DFT results

Calculations on a substitutional I impurity at the Se site in a sheet of GeSb2SeTe3 (1 out of 4) with DFT (PBE) (remark: doubtful: it includes the strain energy of another functional's geometry) yield a substitution energy of -0.1 eV.

Calculations on Sr2Ca2Al6O13 in Fmm2 with SevenNet-l3i5 (machine-learned potential) yield a formation energy of -3.0 eV per atom.

Calculations on AlIn3P4 in P-43m with DFT (PBE) yield a density of 4.134 g/cm³, a mean distance to the nearest neighbour of 2.470 Å, a lattice constant a of 5.838 Å, a mean distance from In to its 4 nearest neighbours of 2.570 Å and a mean distance from Al to its 4 nearest neighbours of 2.409 Å.

With SevenNet-l3i5+D3(BJ) (machine-learned potential), we obtain for SnPtS4 in P2/m a volume of 20 Å³ per atom.

Calculations on a neutral Zr monovacancy in C2NbZr in R-3m (28-atom supercell) with DFT (PBEsol) yield a density of states within about 0.4 eV of the Fermi level of 0.264 states/eV per atom.

Calculations on CrI6Ti in R3 with r2SCAN+rVV10 yield a net magnetic moment of 0.5 μB per atom.

With PBE+D3(BJ), we obtain for a substitutional Bi impurity at the Te site (site 2 of 2) in SSe2TeZr2 in P3m1 (1 out of 8) a density of states within about 0.4 eV of the Fermi level of 0.494 states/eV per atom.

With DFT (PBEsol), we obtain for a neutral interstitial Cu atom in wurtzite zinc(II) oxide in P63mc (36-atom supercell) a calculated widest gap near the Fermi level of 0.842 eV and a calculated gap between filled and empty levels of 0.000 eV. In experiments on undoped ZnO (P63mc), the band gap is 3.37 eV (powder, 10 K, photoluminescence).

With DFT (PBEsol), we obtain for the (001) face of α-cristobalite silicon dioxide in P41212 (7.1-Å-thick slab) an ionization potential of 8.1 eV. Experiment gives SiO2 (amorphous) an ionisation energy of 9.4 eV.

With DFT (PBE), we obtain for a sheet of InSb3Se2STe3 an energy of mixing from InSb3Se3Te3 and InSb3S3Te3 as such sheets of 3.074 meV/atom.

Calculations on an ultrathin sheet of Br2CdCl2Zn in Cm (number of layers: 1) with PBE+rVV10L yield an electron affinity of 3.7 eV.

Calculations on the (110) face of S4SnTi in Imma (5.1-Å-thick slab) with DFT (PBE) yield an ionization potential of 6.1 eV.

Calculations on a substitutional Si impurity at the Sb site in ordered AlAs0.5Sb0.5 in R3m (x_Si = 12.5%) with r2SCAN meta-GGA yield a calculated widest gap near the Fermi level of 0.883 eV and a calculated gap between filled and empty levels of 0.000 eV.

With DFT (PBEsol), we obtain for CdMgO8Zn6 in Imm2 a volume of 13 Å³ per atom.

With DFT (PBEsol), we obtain for a neutral Zn vacancy (site 1 of 2) in MgCd3Zn4O8 in P3m1 (32-atom cell) a mean outward shift of the defect site's first shell of neighbours of 0.253 Å and a largest shift of a host atom of 0.296 Å.

With HSE06 hybrid DFT, we obtain for a substitutional Ti impurity at the In site in AIS in P3m1 (1 out of 9) a net spin moment of the cell of 0.750 μB and a largest spin moment on one atom of 0.514 μB.